DFT results

Crystal & Symmetry & Case & Theory & Remark & Result & lab value \\
\hline
monoclinic Ga$_3$Al$_2$N$_4$P & #8 & - & DFT (PBEsol) & - & lattice constant a 10.86 Å; lattice constant b 3.285 Å; lattice constant c 8.041 Å; density 4.698 g/cm³; mean distance to the nearest neighbour 1.968 Å; β of the conventional cell 120.3 ° & - \\
rhombohedral PbZrO$_3$ & #148 & - & r²SCAN+rVV10 & - & volume 16.3 Å³ per atom & PbZrO3 (Pbam): volume 14.27 Å³/atom (100 K, diffraction) \\
LiO2Cl & Cmcm & - & HSE06 hybrid DFT & doubtful: it relaxed to a cell whose proportions differ from the given one's by over 8% & calculated smallest direct gap 5.274 eV & - \\
monoclinic NaBiW$_2$S$_8$ & #12 & - & r2SCAN meta-GGA & - & volume 23.4 Å³ per atom & - \\
rutile SnO$_2$ & #136 & -0.75% biaxial strain in the (100) plane & DFT (PBEsol) & - & electron effective mass 0.19 electron masses & unstrained SnO2 (P42/mnm): electron mass 0.3 m_e (density-of-states) \\
tetragonal MgHgPb$_2$As$_4$ & #82 & +1% biaxial strain in the (001) plane, other dimensions held & TM & - & energy relative to the unstrained cell 1.815 meV/atom; mean in-plane stress, positive in tension 0.992 GPa & - \\
trigonal TaSi$_4$C$_5$ & #156 & - & r2SCAN meta-GGA & doubtful: the cell is unstable against strain in DFT & elastic constant C11 469.9 GPa; elastic constant C12 108.4 GPa; elastic constant C13 80.88 GPa; elastic constant C33 499.8 GPa; elastic constant C44 -190.7 GPa & - \\
monoclinic Sn$_2$SiGe$_2$ & #8 & - & r2SCAN meta-GGA & - & density of states within about 0.2 eV of the Fermi level 0.029 states/eV per atom & - \\